Ti$_3$O$_5$ (trititanium pentaoxide) (C2/m, monoclinic)
functional: r²SCAN+DMFT at 600 K with no U on the anions
weight of the conductivity under 0.5 eV by DMFT, as a share of the bands': 80 %
daylight transmittance of a metal's 10 nm film by DMFT: 82 %
solar absorptance of a flat surface by DMFT: 65.6 %
absorption coefficient at 5000 nm by DMFT: 24.4 per μm
reflectance at 5000 nm by DMFT: 80 %
paramagnet's gap in DMFT's optics: 0.0 eV
experimental value: band gap = 0.3 eV (single crystal, 295 K, onset of optical conductivity from polarized reflectivity)